First-principles data

With HSE06, we obtain for FeIr5 [Cmmm] (-1.2% uniaxial strain along [100]) a calculated electronic band gap of 0.00 eV.
With HSE06, we obtain for RbPbTlBr₆ (rubidium lead thallium bromide) [No. 149] (+0.75% (112̄0) biaxial strain) a calculated electronic band gap of 2.22 eV.
Calculations on La₂PdCuGe₂ (lanthanum palladium copper germanide) [No. 187] with GGA-PBEsol yield a calculated electronic band gap of 0.00 eV.
Calculations on Ca₄Ga₆O₁₃ (calcium gallium oxide) [No. 217] (constrained to the Ca₄Al₆O₁₃ lattice) with LDA yield a calculated electronic band gap of 3.25 eV.
With HSE06, we obtain for Rb₃AgBr₂ (rubidium silver bromide) [No. 139] (constrained to the Cs₃AgBr₂ lattice) a calculated electronic band gap of 2.08 eV.
Calculations on intermetallic HfAuAl [No. 216] with PBEsol0 yield a calculated electronic band gap of 1.65 eV.
Calculations on Na₂Mg₂PSb [No. 99] with AM05 yield a calculated electronic band gap of 0.78 eV.
With LDA, we obtain for Na₂LiSb (sodium lithium antimonide) [No. 225] a calculated electronic band gap of 0.62 eV.
With r²SCAN, we obtain for ZrNi₂Si₂ (zirconium nickel silicide) [No. 139] ([001] axis strained uniaxially by -0.75%) a calculated electronic band gap of 0.00 eV.
With HSEsol, we obtain for Ba₂ZrNbO₆ (barium zirconium niobium oxide) [No. 225] a calculated electronic band gap of 0.00 eV.
Calculations on Bi₂Te₅ (bismuth telluride) [No. 12] with HSEsol+SOC yield a calculated electronic band gap of 0.00 eV.
With GGA-PBEsol, we obtain for pyrochlore lutetium dititanate [No. 227] ([001] axis strained uniaxially by -0.5%) a calculated electronic band gap of 2.58 eV.
With vdW-DF-cx, we obtain for IrAg3 [Pm-3m] a calculated electronic band gap of 0.00 eV.
With HSE06, we obtain for Si₇C [No. 115] (-0.5% (001) biaxial strain) (remark: doubtful) a calculated electronic band gap of 0.28 eV.
Calculations on Cu₂CrInO₄ (copper chromium indium oxide) [No. 12] with r2SCAN0 (remark: not the ground state) yield a calculated electronic band gap of 3.17 eV.
Calculations on BiSeO [I4/mmm] with r²SCAN yield a calculated electronic band gap of 0.64 eV.
Calculations on GaAl2Sb3 [I-4m2] with GW (G0W0@r2SCAN) yield a calculated electronic band gap of 1.51 eV.
Calculations on ZnPSeS2 [P-1] with GW (G0W0@r2SCAN) yield a calculated electronic band gap of 3.16 eV.
Calculations on CuInSn₂O₆ (copper indium tin oxide) [No. 146] with r²SCAN yield a calculated electronic band gap of 0.00 eV.
Calculations on TeO2 [Fdd2] with r²SCAN yield a calculated electronic band gap of 3.58 eV. In experiments on TeO2 (P43212), the band gap is 3.69 eV (powder, 295 K, diffuse reflectance).
With GFN1-xTB (tight binding), we obtain for SiGe [No. 95] ([001] axis strained uniaxially by +2.4%) a calculated electronic band gap of 0.26 eV. In experiments on Si0.5Ge0.5 (alloy, amorphous), the optical gap is 1.45 eV (film, hydrogenated a-Si,Ge:H, about 50 at.% Ge, glow discharge, Tauc plot).
With GGA-PBEsol, we obtain for InGaBAlP₄ [No. 6] a calculated electronic band gap of 0.49 eV.
Calculations on Ta₃MoZn₂C₂ (tantalum molybdenum zinc carbide) [No. 156] with HSE06 yield a calculated electronic band gap of 0.00 eV.
With v2-sregTM, we obtain for intermetallic Ta₄Au [No. 69] a calculated electronic band gap of 0.00 eV.
Calculations on chalcopyrite CuAlSe2 [I-42d] (+0.75% uniaxial strain along [110]) with LC-ωPBE yield a calculated electronic band gap of 7.16 eV. Experiment gives unstrained CuAlSe2 (I-42d) a band gap of 2.65 eV.
Calculations on Sr₂Ca₂Bi₂S (strontium calcium bismuth sulfide) [No. 139] (ε = -4.5% along [001], all other strain components zero) with MN12-SX yield a calculated electronic band gap of 1.30 eV.
Calculations on Ba2Sr2P2O [I4/mmm] (+1% biaxial strain in the (001) plane) with GW (G0W0@r2SCAN) yield a calculated electronic band gap of 1.52 eV.
Calculations on Sc4PAs3 [Cmmm] with HSE06 yield a calculated electronic band gap of 0.00 eV.
Calculations on intermetallic Hf₂WAu [No. 123] with HSE06 yield a calculated electronic band gap of 0.00 eV.
With HSE06, we obtain for CdZnS₂ (cadmium zinc sulfide) [No. 156] (+1% (0001) biaxial strain) a calculated electronic band gap of 2.33 eV.
With HSE12, we obtain for intermetallic Mn₂Fe₄Al₃In₃ [No. 139] (remark: doubtful: it relaxed to a cell whose proportions differ from the given one's by over 8%) a calculated electronic band gap of 0.00 eV.
Calculations on Sr₂Sb₂O₂S₃ [No. 12] with TASK yield a calculated electronic band gap of 1.84 eV. Experimentally, Sr2Sb2O2S3 (P21/c) has a band gap of 2.44 eV (powder, diffuse reflectance).